First-principles data

formula & symmetry & case & theory & remark & result & experiment \\
\hline
Mo3GaC2 & P63/mmc & - & SOGGA11 & - & computed VBM–CBM gap 0.00 eV & - \\
TaNTe & R-3m & - & optPBE-vdW & - & electronic density of states near the Fermi level (within about 0.2 eV) 0.314 states/eV per atom & - \\
NiCd & Pnma & - & HSE06 hybrid DFT & without LO-TO splitting & highest optical phonon frequency at Γ 205 1/cm & - \\
Cd$_{2}$HgS$_{2}$Se & P1, No. 1 & - & HSE06+D3(BJ) & - & formation energy per atom -0.57 eV per atom & - \\
Sr5MgS6 & C2/m & +2.4% uniaxial strain along [010] & DFT (PBEsol) & without LO-TO splitting & highest optical phonon frequency at Γ 256 1/cm & - \\
LiVTe$_{2}$ & P6$_{3}$/mmc, No. 194 & ε$_{biax}$ = +2% in the (0001) plane & BEEF-vdW & - & atomic volume 22.5 Å3/atom & - \\
SiBr$_{4}$ & I$\bar{4}$2m, No. 121 & P = 2 GPa & PET-OMAD-S+D3(BJ) (machine-learned potential) & - & min. optical phonon freq. at Γ (imag. as negative) 66.52 1/cm & - \\
CsVOBr$_{2}$Cl$_{2}$ & C2, No. 5 & - & r2SCAN meta-GGA & - & atomic volume 30.4 Å3/atom & - \\
Cd$_{4}$Zn$_{2}$SeS$_{3}$Te$_{2}$ & C2, No. 5 & - & HSE06 hybrid DFT & - & average distance from S to its 4 nearest neighbors 2.491 Å; average distance from Se to its 4 nearest neighbors 2.583 Å & - \\
Rb$_{3}$BAs$_{2}$ & C2/c, No. 15 & P = 1.5 GPa & HSE06 hybrid DFT & - & atomic volume 32.6 Å3/atom & Rb3BAs2 (C2/c) at ambient pressure: volume = 34.62 Å³/atom (diffraction) \\
HfIrAu$_{2}$ & P4/mmm, No. 123 & - & PET-OMAD-S (machine-learned potential) & - & Hill shear modulus 69.93 GPa; Young's modulus (Voigt–Reuss–Hill average) 188.4 GPa; elastic tensor component C$_{11}$ 286.7 GPa; elastic tensor component C$_{12}$ 166.2 GPa; elastic tensor component C$_{13}$ 170.8 GPa; elastic tensor component C$_{33}$ 263.6 GPa & - \\
BaSr$_{2}$CaO$_{4}$ & Cmmm, No. 65 & ε$_{biax}$ = -1.6% in the (001) plane & r2SCAN meta-GGA & - & min. optical phonon freq. at Γ (imag. as negative) 85.65 1/cm; average high-frequency dielectric constant 3.685; static refractive index n(0) averaged over directions 1.920 & - \\
CuRhS$_{2}$ & P$\bar{3}$m1, No. 164 & - & PBEsol+DMFT & - & maximum PM-phase persistent d-shell moment 0.000 μB; instantaneous d-shell moment (maximum over sites) 1.183 μB & - \\
WCu$_{2}$Ag & P4/mmm, No. 123 & - & HSE06 hybrid DFT & - & bulk modulus B 155 GPa & - \\
TeO$_{3}$ & Pnna, No. 52 & - & DFT-LDA & - & computed VBM–CBM gap 1.52 eV & TeO3 (VF3-type rhombohedral (phase I, beta-TeO3), R-3c): band gap = 3.25 eV (powder) \\
Ca$_{4}$PbTeSe$_{4}$ & I4/m, No. 87 & - & PET-OMAD-S (machine-learned potential) & - & Hill shear modulus 28.28 GPa; Young's modulus (Voigt–Reuss–Hill average) 70.85 GPa; elastic tensor component C$_{11}$ 100.7 GPa; elastic tensor component C$_{12}$ 27.79 GPa; elastic tensor component C$_{13}$ 15.52 GPa; elastic tensor component C$_{33}$ 110.3 GPa & - \\
L12 VCo$_{3}$ & - & - & WC & - & formation energy per atom -0.22 eV per atom & - \\
Mg$_{2}$SnSiP$_{4}$ & I$\bar{4}$, No. 82 & - & HSE06 hybrid DFT & - & formation energy per atom -0.44 eV per atom & - \\
CsTiO$_{6}$Cl & P312, No. 149 & ε$_{biax}$ = +1.2% in the (0001) plane & DFT-LDA & - & computed minimum vertical band gap 1.135 eV & - \\
RuOF & P3m1, No. 156 & - & r2SCAN+rVV10 & - & maximum atom-resolved spin moment 0.597 μB & - \\
DyNi2O6 & P-31m & - & HISS & - & magnetization M 0.67 μ_B/atom & - \\
Cs$_{3}$TeH & Pm$\bar{3}$m, No. 221 & - & DFT (PBEsol) & - & ν$_{VRH}$ 0.201; isotropic aggregate V$_{P}$ 2.390 km s⁻¹; v$_{t}$ (polycrystal) 1.462 km s⁻¹; Debye temperature Θ$_{D}$ from the average sound velocity 141.9 K & - \\
LiBa$_{2}$AgP$_{2}$ & P$\bar{6}$m2, No. 187 & - & OFR2 & - & directionally averaged hole effective mass (harmonic mean) 0.180 m₀ & - \\
double perovskite Sr$_{2}$AlTaO$_{6}$ & Fm$\bar{3}$m, No. 225 & - & SG4 & - & computed minimum vertical band gap 3.608 eV & - \\